According to PET-OMAD-S (machine-learned potential), Hf₂Ti₂C₃N (space group R3̄m) (+3% uniaxial deformation along [0001]) has a strain-induced change in total energy of 11.59 meV/atom and a tension-positive uniaxial stress of 11.30 GPa.
According to GGA-PBE, ZrSiS (space group P4/nmm) (under biaxial strain of +1% in the (001) plane) has a volume of 17.3 Å3/atom. As measured, unstrained ZrSiS (P4/nmm) has a volume of 16.86 Å³/atom (diffraction).
According to GGA-PBE, W₃N₈ (space group Cmmm) has a volume of 12.3 Å3/atom.
At the PET-OMAD-S (machine-learned potential) level, La2ScAlO6 (space group P4/mmm) (at 6 GPa) shows a volume of 11.7 Å3/atom.
According to GGA-PBEsol, AgPd₂FeO₄ (space group C2/m) (under biaxial strain of -3% in the (001) plane) has a distance from Fe to its farthest first-shell neighbor of 1.873 Å and a (001) out-of-plane strain of 3.608 %.
At the DFT-LDA level, Zr3Co3Ge2Si (space group P-6) (remark: doubtful) shows a max. atomic spin moment ms of 0.000 μ_B.
According to DFT-LDA, In₂GaAlN₄ (space group Pm) has a harmonic average of the effective mass of holes over crystal directions of 0.353 m₀.
According to GGA-PBEsol, cubic SrRuO₃ (remark: doubtful) has a volume of 11.9 Å3/atom. Experiment gives SrRuO3 (Pnma) a volume of 12.08 Å³/atom (diffraction).